When a neutral Se vacancy in Sc2BiSe (R3m) (28-atom cell, from the pure elements) is calculated with PBEsol, the defect formation enthalpy ΔH_f is 4.32 eV. When Ru8BeSn15 (Imm2) is calculated with WC, the electronic density of states near the Fermi level (within about 0.4 eV) is 0.648 states/eV per atom. When LaPt2Au2 (Immm) is calculated with r2SCAN, the average volume per atom is 20.5 Å³/atom. We ran MACE-MPA-0 (machine-learned potential) on PdNi5 (P-6m2) and found that its isotropic shear modulus μ (Hill approximation) is 77.71 GPa, its E_VRH is 206.0 GPa, its stiffness matrix element C11 is 317.9 GPa, its stiffness matrix element C12 is 165.3 GPa, its stiffness matrix element C13 is 118.1 GPa and its stiffness matrix element C33 is 334.3 GPa. We ran r2SCAN on neutral antisite Zn on the Sb sublattice in Zn3SbI3 (Pm) (28-atom cell) (remark: doubtful: the moment doesn't fit the electron count, so bands are partly filled on this k-mesh) and found that its net spin magnetic moment per cell is 0.857 Bohr magnetons and its maximum local spin moment is 0.082 Bohr magnetons. When a neutral W vacancy in WTiMo2Te8 (P-6m2) (48-atom cell) is calculated with rVV10, the electronic density of states near the Fermi level (within about 0.4 eV) is 0.452 states/eV per atom. When BaPtGa (P4/nmm) is calculated with r2SCAN, the electronic density of states near the Fermi level (within about 0.2 eV) is 0.595 states/eV per atom. When Ga on the B site in ThRh2B2C (I4/mmm) (1 in 10) is calculated with r2SCAN, the a-axis length is 3.898 angstrom, the unit-cell parameter c is 10.39 angstrom, the average distance from the dopant site to its nearest neighbor is 1.866 angstrom and the change in average atomic volume is 3.350 %. When Pd on the Al site (12-fold site) in epsilon-Fe5Al8 (1 in 16) is calculated with PBEsol, the electronic density of states near the Fermi level (within about 0.4 eV) is 0.590 states/eV per atom, the spin polarisation in the vicinity of the Fermi level is -29.71 % and the maximum local spin moment is 1.971 Bohr magnetons. We ran LDA on Cu on the Ge site in Mg2GeO4 (Fd-3m) (25% Cu) (remark: doubtful: the moment doesn't fit the electron count, so bands are partly filled on this k-mesh) and found that its net spin magnetic moment per cell is 2.089 Bohr magnetons and its maximum local spin moment is 0.732 Bohr magnetons. We ran BLYP+SOC on CsNa2H3 (Immm) and found that its hole effective mass (harmonic mean over directions) is 1.182 m_e. We ran PBEsol on Sc2CS (11-20) (P63/mmc) (8.5 Å film) and found that its EA is 3.84 eV. We ran r2SCAN on BaNiSi (100) (P4/nmm) (10.0 Å film) and found that its electronic density of states near the Fermi level (within about 0.2 eV) is 0.764 states/eV per atom. When Sn on the Zr site in ZrTe5 (Cmcm) (1 in 6) is calculated with vdW-DF-C09 (remark: doubtful: it includes the strain energy of another functional's geometry), the substitutional energy is 3.92 eV. When N on the O site (5-fold site) in CsIO3 (Pmn21) (1 in 18) is calculated with HSE06, the calculated largest gap near E_F is 2.439 eV, the calculated E_gap (HOMO-LUMO) is 2.439 eV, the net spin magnetic moment per cell is 1 Bohr magnetons and the maximum local spin moment is 0.690 Bohr magnetons. In the lab, undoped CsIO3 (R3m) shows a band gap of 4.2 eV (powder). We ran HSE06 on a neutral Al vacancy in MnCo2Al (P4/mmm) (32-atom cell, from the pure elements) (remark: doubtful: it includes the strain energy of another functional's geometry) and found that its defect formation enthalpy ΔH_f is 0.12 eV. When a neutral Pd vacancy (site 1 of 7) in Pt2Pd13 (P-1) (30-atom cell, Pd-rich) is calculated with PBEsol, the defect formation enthalpy ΔH_f is 1.40 eV. When a freestanding sheet of ZrPt2Se4Te2 (Cm) (1 layer) is calculated with optB88-vdW (remark: doubtful), the IP is 4.84 eV. We ran r2SCAN on CoCu (11-20) (R-3m) (5.0 Å film) and found that its electronic density of states near the Fermi level (within about 0.2 eV) is 0.628 states/eV per atom and its maximum local spin moment is 2.093 Bohr magnetons. When Pb substituting for Rh in YRhF6 (R-3) (1 in 4) is calculated with PBEsol, the calculated largest gap near E_F is 1.650 eV and the calculated E_gap (HOMO-LUMO) is 0.000 eV. We ran MS-B86bl on the (101) surface of VRh (P4/mmm) (6.5 Å film) and found that its surface energy per unit area is 2.55 J m⁻². We ran MS1 on a freestanding sheet of PdZrMoSe6 (Cm) (1 layer) and found that its electronic density of states near the Fermi level (within about 0.2 eV) is 0.285 states/eV per atom. We ran MGGAC on CaMgAg5 (100) (I-4m2) (3.5 Å film) and found that its WF is 4.20 eV. We ran PET-OMat-S (machine-learned potential) on Sn2HgBi2 (P4/mbm) and found that its average volume per atom is 32.2 Å³/atom. We ran r2SCAN on Hf on the Nb site in Nb2PdSi2 (P4/mbm) (1 in 12) and found that its substitutional energy is -0.56 eV. We ran SOGGA on neutral antisite Ag on the In sublattice in Ni4AgIn (F-43m) (24-atom cell, from the pure elements) (remark: doubtful: it includes the strain energy of another functional's geometry) and found that its defect formation enthalpy ΔH_f is 0.98 eV. When a freestanding sheet of α-TiCl3 (2 layers) is calculated with r²SCAN+rVV10, the EA is 5.12 eV. When Mg2ScPd (110) (F-43m) (7.1 Å film) is calculated with v2-sregTM, the WF is 3.82 eV. When SnPO3F (P21/c) is calculated with r²SCAN+rVV10, the heat of formation is -2.28 eV/atom. We ran r2SCAN on Ni6BSn2 (111) (Fm-3m) (4.3 Å film) and found that its WF is 4.79 eV. We ran r2SCAN on In2S3 (010) (Fddd) (8.0 Å film) and found that its EA is 4.85 eV. We ran TM on Hf on the Ti site (site 2 of 3) in TiCu2Al (P4mm) (1 in 12) and found that its electronic density of states near the Fermi level (within about 0.4 eV) is 0.456 states/eV per atom.